Task: estimate the r2SCAN+D4 result for Cd2ZnS3 in Imm2 (at 6 GPa).
Answer: lowest zone-center optical phonon frequency (negative if imaginary) 38.62 cm⁻¹, average ε∞ 5.502 and long-wavelength index of refraction (isotropic average) 2.345

Task: estimate the SevenNet-l3i5 (machine-learned potential) result for zinc tin trioxide in R32 (initial space group R32) (remark: without LO-TO splitting).
Answer: highest optical phonon frequency at Γ 621 cm⁻¹

Q: What does DFT-PBE give for tungstia in Pm-3m?
A: The cell volume per atom is 13.9 Å^3/atom.
Experimentally, WO3 (P21/c) has a volume of 13.24 Å³/atom (diffraction).

Task: estimate the r2SCAN+rVV10 result for MoAl2 in I4/mmm.
Answer: cell volume per atom 15.1 Å^3/atom

Q: What does DFT (r2SCAN) give for Hf2CN in P4/mmm (remark: without LO-TO splitting)?
A: The highest optical phonon frequency at Γ is 553 cm⁻¹.

Q: What does RPBE give for YV3O6 in R3?
A: The total density of states (TDOS) at EF is 0.619 states/eV per atom, the spin polarization near EF is 100 % and the highest spin magnetic moment among all atomic sites is 1.856 μ_B.

Task: estimate the HSE06@PBE result for BaSrHfPbO6 in F-43m.
Answer: calculated direct band gap 3.767 eV

Q: What does DFT-PBE give for WC-type vanadium(III) nitride (remark: without LO-TO splitting)?
A: The highest optical phonon frequency at Γ is 583 cm⁻¹.

Q: What does DFT-PBEsol give for TiGe3O8 in C2/m?
A: The calculated energy gap is 1.67 eV.

Q: What does HSE03 give for TiSi2O6 in C222 (at a pressure of 4 GPa)?
A: The calculated energy gap is 5.71 eV.

Q: What does DFT-PBEsol give for L10 TiGa in P4/mmm?
A: The lowest zone-center optical phonon frequency (negative if imaginary) is 199.9 cm⁻¹.

Task: estimate the MACE-MPA-0 (machine-learned potential) result for MnFe2Ni5 in C222 ((001) in-plane biaxial strain of +3%, no out-of-plane cell relaxation).
Answer: E_strain 24.55 meV per atom and half-trace of the in-plane stress tensor (compression negative) 10.64 GPa